Simulation summary

- MoOS in #129: DFT-LDA density of states within about 0.2 eV of the Fermi energy 0.572 states/eV per atom
- SrTiO3 in P4mm: GGA-PBEsol (remark: doubtful: two programs disagree under PBEsol) refractive index difference n_e − n_o -0.043 [experiment: SrTiO3 (phase not stated): size of the birefringence = 0.001 (single crystal, 99% 18O-substituted, ferroelectric, approximate low-temperature maximum, zero field, rotating analyzer)]
- indium gallium aluminum nitride (InGa₆AlN₈) in #8, -1.5% uniaxial strain along [100]: GFN1-xTB (tight binding) energy relative to the unstrained structure 1.392 meV per atom, uniaxial stress (tension positive) -2.219 GPa
- low-temperature 4H-SrMnO₃, +1.5% biaxial strain in the (001) plane: GGA-PBE (remark: not the ground state) magnetic moment 0.6 μB/atom
- InGa3Te2Se2 in P3m1: r²SCAN+D3(BJ)-ATM single-crystal elastic constant C13 9.52 GPa, single-crystal elastic constant C33 27.19 GPa, single-crystal elastic constant C44 8.33 GPa, Poisson's ratio (Voigt–Reuss–Hill average) 0.243
- AlB5N6 in P31m: HSE06@PBE calculated lowest direct bandgap 6.531 eV
- hexagonal close-packed Li: GGA-PBEsol bulk modulus B 14 GPa [experiment: Li (Im-3m): bulk modulus = 11.8 GPa (298 K, isothermal)]
- titanium nickel silicide (Ti₇NiSi₈) in #6: PET-OMat-S (machine-learned potential) bulk modulus B 142 GPa
- InGa₂As₂Sb in #119: GGA-PBEsol (remark: without LO-TO splitting) highest-frequency Γ mode without LO–TO splitting 237 cm^-1
- Ta-Nb-W compound TaNbW₂ in #6: SCAN density of states within about 0.4 eV of the Fermi energy 0.643 states/eV per atom
- AlB₃N₄ in #44: PBE+D3(BJ) (remark: doubtful) conduction-band effective mass 0.95 m0
- B2 NiAl in #221: r2SCAN meta-GGA density of states within about 0.2 eV of the Fermi energy 0.400 states/eV per atom, avg. Fermi velocity v_F 7.555 10⁵ m/s, G_Hill 84.17 GPa, E_Hill 219.2 GPa, single-crystal elastic constant C11 239.4 GPa, single-crystal elastic constant C12 157.1 GPa [experiment: shear modulus = 71.5 GPa (polycrystal, 295 K), Young's modulus = 190 GPa, C11 = 212 GPa, C12 = 135.4 GPa (single crystal)]
- cubic perovskite SrZrO₃, at 4.5 GPa: MACE-MPA-0 (machine-learned potential) bulk modulus B 175 GPa [experiment: SrZrO3 (Pnma) at ambient pressure: bulk modulus = 157 GPa (powder, quoted from McKnight et al. and Knight and Bull)]
- lanthanum yttrium tantalum oxide (LaYTa₂O₈) in #3: GGA-PBE atomic volume 13 Å³ per atom
- spinel ZnIn₂O₄, +1% biaxial strain in the (001) plane: MACE-MPA-0 (machine-learned potential) energy relative to the unstrained structure 1.491 meV per atom, average in-plane stress (σ_xx + σ_yy)/2 (tensile > 0) 1.797 GPa
- CdSO4 in I-4: TPSS atomic volume 19 Å³ per atom [experiment: CdSO4 (Pmn21): volume = 12.12 Å³/atom (diffraction)]